First-principles data

Cs2W3O12Te (space group P6_3) was studied in r²SCAN, corrected for spin-orbit coupling, where its E_form equals -2.18 eV per atom. In experiments on NiO (Fm-3m), the band gap is 3.7 eV (rock salt). Within G0W0 from HSE06 with spin-orbit coupling, rock-salt nickel oxide (based on the r²SCAN + U crystal structure) is found to have a computed bandgap of 5.00 eV. Measurements on V3Si (Pm-3n) find a = 4.71 Å (A15, Cr3Si type). Within vdW-DF-cx, cubic trivanadium silicide is found to have an a of 4.658 angstrom. Measurements on CdSnP2 (I-42d) find a = 5.901, c = 11.514 Å (chalcopyrite, 298 K). Within DFT-r2SCAN, chalcopyrite cadmium tin phosphide is found to have an a of 5.933 angstrom and a cell length c of 11.598 angstrom. GaGd4SbS9 (space group Aea2) was studied in DFT-PBEsol, where its spin magnetic moment of Gd equals 6.88 μB. Within DFT-HSE06, Al2SiO4(OH)2 (space group Pnma) is found to have an E_form of -2.50 eV per atom. Within DFT-PBE, molybdenum tribromide (space group Pmmn) is found to have a spin magnetic moment of Mo of 1.61 μB. Experiment gives Cu2GeS3 (Cc) a band gap of 1.65 eV (powder, 295 K, quantum-efficiency edge). monoclinic copper germanium sulfide was studied in HSEsol, where its computed smallest valence-to-conduction band separation at the same k-point equals 1.39 eV. Within DD-RSH-CAM with spin-orbit coupling, zinc aluminate spinel (using the r²SCAN-relaxed structure) is found to have a computed bandgap of 7.92 eV. Within PBEsol+U, zincochromite (zinc chromite) (remark: on the crystal relaxed again in that) is found to have a static dielectric constant κ of 9.6. Experimentally, Na2O2 (P-62m) has a = 6.22, c = 4.47 Å (diffraction). Within r²SCAN+rVV10, Na2O2 (space group P-62m) is found to have an a of 6.130 angstrom and a cell length c of 4.413 angstrom. In the lab, CuAlS2 (I-42d) shows a = 5.336, c = 10.444 Å (chalcopyrite). Within r²SCAN+D4, chalcopyrite copper aluminum disulfide (space group I-42d) is found to have an a of 5.274 angstrom and a cell length c of 10.440 angstrom. As measured, HoN (Fm-3m) has a formation enthalpy of -1.84 eV/atom (rock salt). HoN (space group Fm-3m) was studied in vdW-DF3-opt2, where its E_form equals -1.97 eV per atom. Experiment gives Ni2Si (Pnma) a bulk modulus of 147 GPa (Pbnm, third-order Birch-Murnaghan fit to 75 GPa, X-ray diffraction). orthorhombic dinickel silicide was studied in HSE06+D3, where its bulk modulus K equals 232 GPa. KSb5S8 (space group Pc) was studied in SCAN, where its a equals 8.332 angstrom, its b-axis lattice constant equals 19.592 angstrom, its cell length c equals 12.211 angstrom and its lattice angle β equals 131.82 °. In experiments on PbWO4 (I41/a), the static permittivity is 21.4 (ceramic, microwave frequency). Within r²SCAN+rVV10, scheelite-type lead tungstate is found to have a static dielectric constant κ of 20.6. In experiments on UAl3 (Pm-3m), a = 4.28 Å (L1_2 (AuCu3 type)). uranium trialuminide (space group Pm-3m) was studied in DFT-r2SCAN, where its a equals 4.282 angstrom. In experiments on GdFe3(BO3)4 (R32), the volume is 9.87 Å³/atom (297 K, diffraction). gadolinium iron borate (space group R32) was studied in optB86b-vdW, where its volume equals 10.1 A^3/atom. In experiments on AlIr (Pm-3m), the formation enthalpy is -0.961 eV per atom (give or take 0.018, by direct synthesis calorimetry). Within DFT-PBE, B2 AlIr (space group Pm-3m) is found to have an E_form of -0.94 eV per atom. Li2ZrF6 (space group P-31m) was studied in DFT-PBE, where its maximum phonon frequency at Γ with the non-analytical term correction equals 599 cm^-1. Experimentally, Na2MoO4 (Fd-3m) has a refractive index of 1.714 (powder, at 589 nm, grain immersion). alpha-sodium molybdate was studied in revPBE+D3 (remark: of the electrons alone, at long wavelengths), where its refractive index n equals 1.69 and its double refraction equals 0.000. Experimentally, AlTa4C3 (P63/mmc) has a = 3.108, c = 24.057 Å (polycrystal, XRD). AlTa4C3 MAX phase was studied in MS2, where its a equals 3.112 angstrom and its cell length c equals 24.079 angstrom. Measurements on Ni2MnGa (Fm-3m) find a saturation moment per atom of 1.05 μB. Within vdW-DF2, Ni2MnGa (space group Fm-3m) is found to have a net magnetic moment μ of 1.03 μB/atom. Sr3Cr2O8 (space group R-3m) was studied in r²SCAN0, where its E_form equals -2.55 eV per atom.